Measurements on HfRu (Pm-3m) find a volume of 16.77 Å³/atom (diffraction). We ran SCAN on B2 HfRu [Pm3̄m] and found that its V/N is 16 Å³/atom.
When Li₂O [Fm3̄m] (shear strain of +0.75% between the [001] and [110] directions) is calculated with GW (G0W0@PBE), the computed direct gap Eg,dir is 7.857 eV.
When ZnS (wurtzite 2H, P63mc) at ambient pressure is measured, the density is 4.09 g/cm³ (X-ray density). When ZnS (wurtzite, P63mc) at ambient pressure is measured, a = 3.82, c = 6.26 Å (300 K). We ran PBEsol on wurtzite ZnS [P63mc] (at 10 GPa) and found that its lattice constant a is 3.652 Å, its c is 6.022 Å, its theoretical density is 4.652 g/cc, its average nearest-neighbor distance is 2.244 Å, its shortest bond length from S to its first coordination sphere is 2.244 Å and its maximum distance from S to its first-shell neighbors is 2.244 Å.
We ran PET-OMat-S (machine-learned potential) on VNbC [P3m1] and found that its C44 is 55.69 GPa, its isotropic Poisson ratio (VRH) is 0.338, its aggregate compressional wave velocity VP is 6.711 km s⁻¹, its shear sound speed (polycrystalline) is 3.322 km s⁻¹ and its Debye temperature from elastic constants is 476.8 K.
In experiments on unstrained InP (cubic (-43m), F-43m), the band gap is 1.35 eV. We ran HSE06@PBE on zinc-blende InP ((001) in-plane biaxial strain of +1.5%, no out-of-plane cell relaxation) and found that its computed direct gap Eg,dir is 1.095 eV.
Measurements on SnNi3 (Pm-3m) find a volume of 13.03 Å³/atom (diffraction). We ran PBEsol on L12 SnNi₃ and found that its V/N is 12 Å³/atom.
Measurements on PbTe (Fm-3m) find a highest zone-centre phonon of 18 cm⁻¹ (rock salt, 5 K, optical spectroscopy). When B1 PbTe is calculated with PBEsol (remark: without LO-TO splitting), the maximum zone-center phonon frequency (no LO-TO splitting) is 44 cm^-1.
Experimentally, ZnSe (P63mc) has a band gap of 2.8 eV (wurtzite, 0 K, direct). We ran HSE06@PBE on wurtzite ZnSe [P6₃mc] and found that its computed bandgap is 2.4 eV.